When orthorhombic FeAgSnSb (Pmn21) is calculated with DFT (r2SCAN), the electronic density of states near the Fermi level (within about 0.2 eV) is 0.539 states/eV per atom, the spin polarization near the Fermi level is -26.43 % and the largest local magnetic moment (spin contribution) is 2.742 Bohr magnetons.

When 3R-TaS2 (R3m) is calculated with PBE+D3(BJ), the electronic density of states near the Fermi level (within about 0.2 eV) is 0.730 states/eV per atom, the average band velocity magnitude at EF is 2.784 10⁵ m/s, the polarization-averaged intraband plasma energy is 3.047 eV, the Drude plasma frequency for light polarized in the basal plane is 3.704 eV, the ħω_p,c is 0.653 eV and the (ρλ)_avg over directions is 16.13 10⁻¹⁶ Ω m². Experiment gives TaS2 (P63/mmc) a plasma energy of 2.98 eV (single crystal, in the basal plane, in-plane reflectivity).

When tetragonal Co2SSe (P4mm) is calculated with PBE+D3(BJ), the electronic density of states near the Fermi level (within about 0.2 eV) is 0.997 states/eV per atom, the average band velocity magnitude at EF is 2.517 10⁵ m/s, the spin polarization near the Fermi level is 25.33 % and the largest local magnetic moment (spin contribution) is 0.227 Bohr magnetons.

When AgAuSn6Bi2 (C2) is calculated with DFT (PBE), the electronic density of states near the Fermi level (within about 0.2 eV) is 0.460 states/eV per atom.

When tetragonal ZrNbN2 (P4/mmm) is calculated with DFT (LDA), the electronic density of states near the Fermi level (within about 0.2 eV) is 0.435 states/eV per atom.

We ran DFT (LDA) on trigonal TiVS4 (P-3m1) and found that its electronic density of states near the Fermi level (within about 0.2 eV) is 0.591 states/eV per atom and its largest local magnetic moment (spin contribution) is 0.000 Bohr magnetons.

We ran WC on cubic CuSn3 (Pm-3m) and found that its electronic density of states near the Fermi level (within about 0.2 eV) is 0.440 states/eV per atom.

We ran DFT (r2SCAN) on tetragonal Sr2Co2O5 (P4/mmm) (NSP calculation) and found that its electronic density of states near the Fermi level (within about 0.2 eV) is 1.380 states/eV per atom and its total energy with respect to the ferromagnetically initialised solution is 905.8 meV per Co atom.

We ran LDA (VWN) on a two-dimensional (2D) nanosheet of VSnS4 (isotropic in-plane strain of +2%) and found that its electronic density of states near the Fermi level (within about 0.2 eV) is 0.466 states/eV per atom, its spin polarization near the Fermi level is 36.64 % and its largest local magnetic moment (spin contribution) is 0.551 Bohr magnetons.

We ran DFT (LDA) on trigonal NbWS3Se (P3m1) (biaxial ε∥ = -1.6%, (0001) plane) and found that its electronic density of states near the Fermi level (within about 0.2 eV) is 0.430 states/eV per atom.

When PbRuSb2 (R3m) (at 4 GPa) is calculated with DFT (PBEsol), the electronic density of states near the Fermi level (within about 0.2 eV) is 0.724 states/eV per atom and the average band velocity magnitude at EF is 4.536 10⁵ m/s.

When orthorhombic Ag2CuPb (Pmn21) is calculated with PBE+D3, the electronic density of states near the Fermi level (within about 0.2 eV) is 0.283 states/eV per atom.

When W2MoCrN4 (P-3m1) (-3% uniaxial strain along [0001]) is calculated with DFT (LDA) (remark: doubtful: the average over energy may be far from the value at the Fermi level itself, and can even change the other way), the electronic density of states near the Fermi level (within about 0.2 eV) is 0.457 states/eV per atom.

When V6SiAs (Pm-3) is calculated with revPBE, the electronic density of states near the Fermi level (within about 0.2 eV) is 1.050 states/eV per atom.

We ran DFT (PBEsol) on cubic Ca3In (Fm-3m) (biaxial ε∥ = +1%, (001) plane) and found that its electronic density of states near the Fermi level (within about 0.2 eV) is 0.703 states/eV per atom, its average band velocity magnitude at EF is 4.000 10⁵ m/s, its E_strained − E_unstrained is 0.503 meV per atom and its half-trace of the in-plane stress tensor (compression negative) is 0.288 GPa.

When trigonal WTaSe3Te (P3m1) is calculated with DFT (LDA), the electronic density of states near the Fermi level (within about 0.2 eV) is 0.628 states/eV per atom.

When tetragonal barium ferroniobate (P4/mmm) is calculated with DFT (r2SCAN) (remark: not the ground state), the electronic density of states near the Fermi level (within about 0.2 eV) is 0.141 states/eV per atom, the spin polarization near the Fermi level is -52.15 % and the largest local magnetic moment (spin contribution) is 3.801 Bohr magnetons.

When trigonal NbSnS2Se2 (P3m1) (biaxial ε∥ = +1.6%, (0001) plane) is calculated with LDA (VWN), the electronic density of states near the Fermi level (within about 0.2 eV) is 0.459 states/eV per atom.

When cubic BaTaO3 (Pm-3m) (+2% equibiaxial strain in (111), other strain components zero) is calculated with DFT (LDA), the electronic density of states near the Fermi level (within about 0.2 eV) is 0.232 states/eV per atom, the E_strained − E_unstrained is 14.22 meV per atom and the half-trace of the in-plane stress tensor (compression negative) is 8.593 GPa.

When RhCuAl4 (Cmmm) (at 15 GPa) is calculated with vdW-DF-C09, the electronic density of states near the Fermi level (within about 0.2 eV) is 0.373 states/eV per atom.

When tetragonal NiAuSi4 (P4/mmm) (pressure: 1.5 GPa) is calculated with DFT (PBE) (remark: doubtful), the electronic density of states near the Fermi level (within about 0.2 eV) is 0.384 states/eV per atom.

We ran SCAN on trigonal GePb2C2Sn (P3m1) and found that its electronic density of states near the Fermi level (within about 0.2 eV) is 0.368 states/eV per atom.

We ran DFT (PBE) on trigonal Sc2YN3 (P-3m1) (lattice parameters set to Sc2InN3 values) and found that its electronic density of states near the Fermi level (within about 0.2 eV) is 0.027 states/eV per atom.

We ran revTPSS on monoclinic HfTi3N4 (C2/m) (biaxial ε∥ = +3%, (001) plane) and found that its electronic density of states near the Fermi level (within about 0.2 eV) is 0.456 states/eV per atom.